Calculated properties

Within r2SCAN+rVV10, 2H-WSe2 (P63/mmc, hexagonal) is found to have a volume of 20.7 Å³/atom. As measured, it has a volume of 20.15 Å³/atom (diffraction).
Within rev-vdW-DF2, Cu2SrS2 (P-3m1, trigonal) is found to have a volume of 18.6 Å³/atom.
CoAg2Ba2O2Se2 (I4/mmm, tetragonal) was studied in r2SCAN (remark: doubtful: it relaxed to a cell whose proportions differ from the given one's by over 8%), where its volume equals 19.9 Å³/atom. Measurements on it find a volume of 19.85 Å³/atom (298 K, diffraction).
PbLi2GeS3Se (Cm, monoclinic) (-1% (010) biaxial strain) was studied in r2SCAN, where its volume equals 21.5 Å³/atom.
Within optB86b-vdW, Ca2Pt3Rh (R-3m) is found to have a volume of 18.3 Å³/atom.
Within N12, HfAu (P4/mmm) is found to have a volume of 18.7 Å³/atom.
Within PBEsol, alpha-CdSO4 is found to have a volume of 12.3 Å³/atom. In the lab, CdSO4 (Pmn21) shows a volume of 12.12 Å³/atom (diffraction).
Au9Pt2Ni (C2/m, monoclinic) (+3% (001) biaxial strain) was studied in EAM (force field), where its volume equals 16.5 Å³/atom.
Within WC, Al2CuPt3 (P3m1, trigonal) (+2.4% (0001) biaxial strain) is found to have a volume of 15.1 Å³/atom.
Si3Ge2Sn (P3m1, trigonal) was studied in PET-OMat-S (machine-learned potential), where its volume equals 23.8 Å³/atom.
CdPb3Se3Te (R3m, rhombohedral) was studied in optB88-vdW, where its volume equals 30.2 Å³/atom.
Within PBEsol, Pd3Mg2Ca (P4/mmm, tetragonal) is found to have a volume of 17.2 Å³/atom.
Sc2MoC2 (C2/c) was studied in PBEsol, where its volume equals 13.7 Å³/atom.
Within vdW-DF-cx, RuCuNiPt (Pmmm, orthorhombic) is found to have a volume of 12.8 Å³/atom.
Within PBEsol, PbSbO2I (P21/m, monoclinic) is found to have a volume of 23.6 Å³/atom.
palmierite-type Nb2Ba3O8 (R-3m, rhombohedral) (-1.6% (0001) biaxial strain) was studied in PBEsol, where its volume equals 16.6 Å³/atom. Experimentally, unstrained Nb2Ba3O8 (R-3m) has a volume of 17.29 Å³/atom (diffraction).
Within r2SCAN, ordered Ba0.75Ca0.25 (P-6m2, hexagonal) is found to have a volume of 59.4 Å³/atom.
Within LDA, CuGa3As2Se2 (P-4m2) is found to have a volume of 21.7 Å³/atom.
Within SevenNet-l3i5 (machine-learned potential), rhombohedral Sb (R-3m) is found to have a volume of 32.1 Å³/atom. As measured, Sb (R-3m) has a volume of 30.20 Å³/atom (diffraction).
BaCaOTe (P63mc) was studied in HSE06, where its volume equals 30.9 Å³/atom.
GaCd2LiS4 (I-42m, tetragonal) (+3% (001) biaxial strain) was studied in PBEsol, where its volume equals 22.5 Å³/atom.
ordered Sn0.5Ge0.5 (R-3m, rhombohedral) (-2% (0001) biaxial strain) was studied in GFN1-xTB (tight binding), where its volume equals 28.0 Å³/atom.
Within r2SCAN, La3Ca3As2PS3 (Cm, monoclinic) is found to have a volume of 26.6 Å³/atom.
purple plague (AuAl2) (Fm-3m) was studied in PBEsol, where its volume equals 18.1 Å³/atom. When it is measured, the volume is 18.00 Å³/atom (diffraction).
AgP3O6 (P2/m) was studied in HSE06, where its volume equals 14.6 Å³/atom.
AlZn2Au4 (I4/mmm, tetragonal) was studied in MACE-MPA-0 (machine-learned potential), where its volume equals 17.6 Å³/atom.
IrTi3Hf2 (R-3m, rhombohedral) was studied in PBEsol, where its volume equals 17.5 Å³/atom.
TiHfN2O (I4mm, tetragonal) was studied in SCAN+rVV10, where its volume equals 15.5 Å³/atom.
Within HSE06, Al2FeMn (P4/mmm, tetragonal) (remark: doubtful: it relaxed to a cell whose proportions differ from the given one's by over 8%) is found to have a volume of 14.4 Å³/atom.
Cu2Ni3Ba (P6/mmm, hexagonal) was studied in rev-vdW-DF2, where its volume equals 15.4 Å³/atom.
PbBaSO6 (P312, trigonal) was studied in LDA, where its volume equals 14.1 Å³/atom.
AuAg3Se2 (R32, rhombohedral) was studied in PBEsol, where its volume equals 24.6 Å³/atom. In the lab, AuAg3Se2 (I4132) shows a volume of 20.52 Å³/atom (diffraction).